Computed values

| Formula | Symmetry | System | Method | Remark | Result | measured |
|---|---|---|---|---|---|---|
| zinc-blende ZnS | - | - | GGA-PBEsol | - | average volume per atom 19.3 Å³ per atom | volume 19.84 Å³/atom (diffraction) |
| Be | P63/mmc | at 3 GPa | GGA-PBEsol | without LO-TO splitting | highest-frequency Γ mode without LO–TO splitting 719 1/cm | - |